First-principles data

Cs2PtS2 [Immm] / HSE / computed minimum direct band gap 2.74 eV
CaLaMgTaO₆ [No. 7] / HSE / computed minimum direct band gap 5.97 eV / computed band gap with SOC 5.90 eV / theoretical density 6.47 g cm⁻³ / energy relative to competing phases -16 meV per atom
Cu2CdZn3Ga2S8 [P1] / HSE / computed minimum direct band gap 2.50 eV
Be₂SnSiP₄ [No. 82] / HSE / computed minimum direct band gap 1.89 eV / theoretical density 3.31 g cm⁻³ / energy relative to competing phases 23 meV per atom
cubic PbHfO3 [Pm-3m] / HSE / computed minimum direct band gap 3.50 eV [measured: PbHfO3 (perovskite, Pbam): band gap 3.4 eV (optical measurement)]
Na₂NpSe₃ [No. 12] / HSE / computed minimum direct band gap 2.27 eV
ZrGeTe₄ [No. 36] / HSE / computed minimum direct band gap 0.86 eV
Cu₂ZnSiSe₂S₂ [No. 5] / HSE06+D3 / computed minimum direct band gap 2.24 eV / theoretical density 4.85 g cm⁻³ / energy relative to competing phases 10 meV per atom
Zn₂InSbN₄ [No. 31] / HSE / computed minimum direct band gap 1.43 eV / theoretical density 6.52 g cm⁻³ / energy relative to competing phases 147 meV per atom
ilmenite-type CuVO₃ [No. 148] / HSE / computed minimum direct band gap 1.46 eV
kesterite copper zinc silicon sulfide / r2SCANh / computed minimum direct band gap 2.86 eV / theoretical density 4.03 g cm⁻³ / energy relative to competing phases -24 meV per atom [measured: Cu2ZnSiS4 (wurtz-stannite, Pmn21): smallest direct gap 3.39 eV (single crystal, E perpendicular to c, extrapolated to 0 K, piezoreflectance), density 3.968 g/cm³ (300 K, X-ray)]
Li₃V₄O₁₂ [No. 1] / HSE / computed minimum direct band gap 2.17 eV
Sb₂OSeS [No. 12] / HSE / computed minimum direct band gap 1.64 eV
CdSnTeO₆ [No. 149] / HSE / computed minimum direct band gap 3.76 eV / theoretical density 6.47 g cm⁻³ / energy relative to competing phases 22 meV per atom
cadmium pyroborate [No. 2] / HSE / computed minimum direct band gap 4.34 eV / theoretical density 5.10 g cm⁻³ / energy relative to competing phases -3 meV per atom
V3SCl7 [P3m1] / HSE / computed minimum direct band gap 2.26 eV
Sr₃GeN₃ [No. 148] / HSE / computed minimum direct band gap 1.19 eV / computed band gap with SOC 0.81 eV / theoretical density 4.75 g cm⁻³ / energy relative to competing phases -6 meV per atom
ordered Hg₀.₂Cd₀.₈Te [No. 160] / HSE / computed minimum direct band gap 0.98 eV [measured: Hg0.2Cd0.8Te (alloy, F-43m): band gap 1.05 eV (300 K, optical transmission)]
Ca4ZrN4 [P-1] / HSE / computed minimum direct band gap 2.27 eV
scheelite-type silver pertechnetate [No. 88] / HSE / computed minimum direct band gap 3.55 eV / theoretical density 5.11 g cm⁻³ / energy relative to competing phases -126 meV per atom
Ba₉Ge₄O [No. 87] / HSE / computed minimum direct band gap 0.57 eV
Bi₂GeTe₄ [No. 166] / HSE / computed minimum direct band gap 1.03 eV [measured: band gap 0.18 eV]
PdCrTiO₆ [No. 102] / HSE / computed minimum direct band gap 1.95 eV / computed band gap with SOC 1.94 eV
orthorhombic BaSi2 [Pnma] / HSE / computed minimum direct band gap 1.41 eV / computed band gap with SOC 1.28 eV [measured: band gap 1.24 eV (diffuse reflectance); BaSi2 (Pnma): smallest direct gap 1.39 eV (film, 500 nm, 295 K, direct absorption edge from photocurrent spectrum)]
MgHgSi₂P₄ [No. 82] / HSE / computed minimum direct band gap 2.21 eV / computed band gap with SOC 2.19 eV / theoretical density 4.02 g cm⁻³ / energy relative to competing phases -5 meV per atom
magnesium zirconate [No. 148] / HSE / computed minimum direct band gap 6.25 eV
Sr2Nb2O7 [Cmc21] / r2SCANh / computed minimum direct band gap 4.24 eV / computed band gap with SOC 4.05 eV / theoretical density 5.18 g cm⁻³ / energy relative to competing phases -10 meV per atom [measured: band gap 3.9 eV (layered perovskite), density 5.1 g/cm³ (X-ray density)]
CaTi₃O₇ [No. 62] / r2SCAN+rVV10 / computed minimum direct band gap 3.09 eV
CaZn₂O₃ [No. 71] / HSE / computed minimum direct band gap 3.63 eV
Ba3Sc(CO3)F7 [Cmcm] / HSE / computed minimum direct band gap 7.19 eV
Pb₂Bi₂Te₄Se [No. 164] / HSE06+D3 / computed minimum direct band gap 0.71 eV / theoretical density 8.36 g cm⁻³ / energy relative to competing phases 5 meV per atom
ZnTaO₃ [No. 162] / HSEsol / computed minimum direct band gap 2.90 eV / theoretical density 6.36 g cm⁻³ / energy relative to competing phases 122 meV per atom